First-principles data

When RhAl (#99) is calculated with PBEsol, the volume is 14 Å³ per atom.
We ran CAM-B3LYP on Cs2K2Cd4AsP3 (#8) and found that its volume is 31 Å³ per atom.
When LiMn3S4F2 (#164) (uniaxial [11-20] strain of +2%) is calculated with r2SCAN+rVV10, the volume is 16 Å³ per atom.
When CaMgGe (#194) is calculated with GAM (remark: doubtful: it relaxed to a cell whose proportions differ from the given one's by over 8%), the volume is 24 Å³ per atom.
When HfTaGe (Fmmm) is calculated with r2SCAN, the volume is 18 Å³ per atom.
When InPS3 (#12) is calculated with rVV10, the volume is 22 Å³ per atom.
When Ba2CoGa (#160) (uniaxial [11-20] strain of -0.5%) is calculated with r2SCAN+rVV10, the volume is 34 Å³ per atom.
When α-VIr (#65) is calculated with PET-OMAD-S (machine-learned potential), the volume is 13 Å³ per atom. When VIr (Cmmm) is measured, the volume is 13.67 Å³/atom (diffraction).